First-principles data

crystal & symmetry & case & method & remark & computed band gap [eV] & lab value \\
\hline
ordered Cd0.5Hg0.5Te & Pmc21, No. 26 & - & OFR2 & - & 0.17 & - \\
Sc3Ag2Zn3 & P-62m, No. 189 & - & HSE12s & - & 0.00 & - \\
Mo2P3 & P-6m2 & - & DFT-HSE06 & - & 0.00 & - \\
Al4BAs4Sb & R3m, No. 160 & - & DFT-r2SCAN & - & 0.00 & - \\
MgRhSi & P-62m, No. 189 & fixed MgRhGa cell & DFT-r2SCAN & - & 0.00 & - \\
NiSiP2 & P-4m2 & - & DFT-HSE06 & - & 0.00 & - \\
ordered NbSe0.75S0.25 & P-6m2, No. 187 & at p = 5 GPa & HSE12s+SOC & - & 0.00 & - \\
Hf5SnSe12 & F222 & - & PBE0 & doubtful & 1.49 & - \\
SnPb3STe3 & Pmm2, No. 25 & - & DFT-PBEsol & doubtful: the gap is so narrow that the bands may be crossed or inverted & 0.14 & - \\
Sc2InYN4 & P2/m & - & DFT-HSE06 & - & 1.88 & - \\
Al2AsSb & P-4m2 & +2.4% biaxial strain in the (001) plane, other dimensions held & SCAN+rVV10 & - & 0.91 & - \\
Ta3Ni & Pm-3n, No. 223 & - & DFT-r2SCAN & - & 0.00 & - \\
BiSbTe2I2 & Pm, No. 6 & - & PBEsol+D3(BJ) & - & 0.98 & - \\
2H-MoTe2 & P63/mmc & - & rev-vdW-DF2 & - & 0.73 & band gap = 1.0 eV (2H) \\
In2BiSe & R-3m, No. 166 & - & WC & - & 0.00 & - \\
half-Heusler TiPtGe & - & at p = 15 GPa & HSE12s & - & 1.64 & - \\
Hf2ZrGeO8 & I-4, No. 82 & - & DFT-HSE06 & - & 6.01 & - \\
LuCoIrGe2 & I-4m2, No. 119 & -1.5% isotropic strain within the (001) plane & DFT-HSE06 & - & 0.00 & - \\
HfCo3Zn2 & P4/mmm & on the lattice of VCo3Zn2 & DFT-HSE06 & - & 0.00 & - \\
BiSbSSe2 & P3m1, No. 156 & - & GW (G0W0@r²SCAN) & - & 0.65 & - \\
Ti2Cr & Cmcm, No. 63 & +1.2% strain applied along the [010] axis & DFT-PBEsol & - & 0.00 & - \\
Sn3TeS3Se2 & Cm, No. 8 & - & HSE06+D3(BJ) & - & 0.57 & - \\
BeAg2TiSe4 & I-4 & at 3 GPa & DFT-HSE06 & - & 1.99 & - \\
PtAl6Ge2 & P-62m, No. 189 & - & DFT-HSE06 & - & 0.00 & - \\